Bi3CdN (Pm-3m) | MACE-MPA-0 (machine-learned potential) | volume: 25.3 Å³/atom
fcc Ag, -2% uniaxial strain along [110] | SCC-DFTB (tight binding) | volume: 19.2 Å³/atom [measured: unstrained Ag (Fm-3m): volume = 17.05 Å³/atom (293 K, diffraction)]
FeSi-type RuSi, +1.5% uniaxial strain along [001] | DFT-PBEsol | volume: 13.0 Å³/atom
BAl3Sb4 (P-4m2) | DFT (LDA) | volume: 25.4 Å³/atom
SnCu3 (P63/mmc), -1% biaxial strain in the (0001) plane | PET-OMAD-S (machine-learned potential) | volume: 13.7 Å³/atom [measured: unstrained SnCu3 (Cmcm): volume = 14.29 Å³/atom (293 K, diffraction)]
MgS (P42/mnm) | PBEsol+D3 | volume: 23.0 Å³/atom [measured: MgS (Fm-3m): volume = 17.61 Å³/atom (diffraction)]
Zn3Sr2BaO6 (C2), at 6 GPa | PET-OMAD-S (machine-learned potential) | volume: 14.6 Å³/atom
V2TaC2 (R-3m) | AM05 | volume: 10.9 Å³/atom
Mo5W (P-3m1) | DFT (r2SCAN) | volume: 15.7 Å³/atom
Zn2CdS2Se (Imm2) | PBEsol+U | volume: 21.2 Å³/atom
Pt2KP2 (I4/mmm) | hybrid DFT (HSE06) | volume: 22.3 Å³/atom
CuSrBaO2Se (I4/mmm) | MACE-MPA-0 (machine-learned potential) | volume: 19.5 Å³/atom